[r2SCAN+U] Mg2 O3 V1 [Immm]: volume = 10 Å^3/atom
[r2SCAN meta-GGA] B2 O5 Ra2 [P21/c]: volume = 17 Å^3/atom
[r2SCAN meta-GGA] K1 O6 Ra1 Sb1 Zr1 [P4/nmm]: volume = 14 Å^3/atom
[r2SCAN meta-GGA] Hf7 In2 N8 [P-6m2]: volume = 13 Å^3/atom
[r2SCAN+rVV10] Al12 Cr1 Mo1 W4 Zn6 [Pm]: volume = 14 Å^3/atom
[r2SCAN+rVV10] Ag12 Al1 Cd5 Mo1 Se12 Sn5 Te12 [C2]: volume = 30 Å^3/atom
[r2SCAN meta-GGA] Ge1 Ni3 Si5 [P3m1]: volume = 13 Å^3/atom
[r2SCAN meta-GGA] SrTiTeO6 [P312]: volume = 14 Å^3/atom
[r2SCAN meta-GGA] Au3 Ba1 Ga4 [P4/mmm]: volume = 21 Å^3/atom
[HSEsol] Bi1 Ge15 Sb31 Te1 Zn16 [P1]: volume = 28 Å^3/atom
[r2SCAN meta-GGA] Tc2 Zr1 [Fd-3m]: volume = 17 Å^3/atom [measured: Tc2 Zr1 (P63/mmc): volume 17.01 Å³/atom (diffraction)]
[r2SCAN meta-GGA] SiCH2 [P3m1]: volume = 11 Å^3/atom
[r2SCAN meta-GGA] tetragonal Heusler Rh2CoSb: volume = 15 Å^3/atom
[r2SCAN meta-GGA] C2 Hf1 Np1 [R-3m]: volume = 14 Å^3/atom
[r2SCAN meta-GGA] Ga3 Lu3 O12 Sc2 [Ia-3d]: volume = 12 Å^3/atom
[r2SCAN meta-GGA] Ba2 Hf3 O10 S2 Sr4 [Cmce]: volume = 17 Å^3/atom